DFT results

r2SCAN, of the electrons alone, at long wavelengths predicts that RbLuF₄ (Cmcm, No. 63) has a birefringence of 0.008 and a refractive index of 1.403.
DFT (r2SCAN) gives the (011) surface of VO₂ (Pbcn, No. 60) a surface energy of 0.9 J/m2.
r2SCAN+rVV10 gives In₄Ge₄Si₄AsP₃ (Cm, No. 8) a density of 4.57 g/cm³, an energy above competing phases of 28 meV/atom and a cohesive energy of 3.89 eV/atom.
DFT (r2SCAN) gives BC₂As (I4̄2d, No. 122) a shear modulus of 242 GPa and a Young's modulus of 545 GPa.
DFT (r2SCAN) gives NiAs-type CrTe (P63/mmc) a theoretical band gap of 0.0 eV. In the lab, it shows a band gap of 0 eV (B8_1 (NiAs type), metallic, no gap).
HSE06, intrinsic part, bands filled at 300 K gives PtBi6Te2 (P-3m1) a spin Hall conductivity in HSE06 of 669 ħ/e S/cm and a spin Hall conductivity in HSE06 with the spin along its own flow of 176 ħ/e S/cm.
r2SCAN+rVV10 gives In3Se2S2 (R-3m) a shear modulus of 19 GPa and a Young's modulus of 50 GPa.
hybrid DFT (HSE06) gives Gd₂Si₂O₇ (P1̄, No. 2) (remark: without scattering by spins) a lattice thermal conductivity in its best direction at 300 K by the Boltzmann equation in HSE06 of 1.84 W/(m K).
DFT (r2SCAN) predicts that Ta₂CN (R3m, No. 160) has a volume of 11 Å³/atom.
r2SCAN+rVV10 gives SbTeI (C2/m) an energy of formation of -0.3 eV/atom. In experiments on SbTeI (C2/m), the formation enthalpy is -55.9 kJ/mol, or -0.193 eV per atom (at 298 K, by electromotive force measurements).
DFT (r2SCAN) gives Cs4BiSb3 (P21) an energy of formation of -0.6 eV/atom.
DFT (r2SCAN) predicts that MgAl₂SiAs₄ (Cmcm, No. 63) has a shear modulus of 25 GPa and a Young's modulus of 67 GPa.
hybrid DFT (HSE06) predicts that Rb3Mo2N5 (R-3c) has a theoretical least direct gap of 2.18 eV and a density of 3.94 g/cm³.
r2SCAN+rVV10 predicts that the (110) surface of InAl4P5 (I-4) has a surface energy of 1.4 J/m2.
HSEsol gives NaThAgAs₂ (P3̄m1, No. 164) a static permittivity of 21.
r2SCANh gives Tl2NiTiO6 (P21/c) a largest atomic moment of 1.69 μB, a magnetisation of 0.00 T and a lead of parallel spins over the best other order of -4 meV per magnetic atom.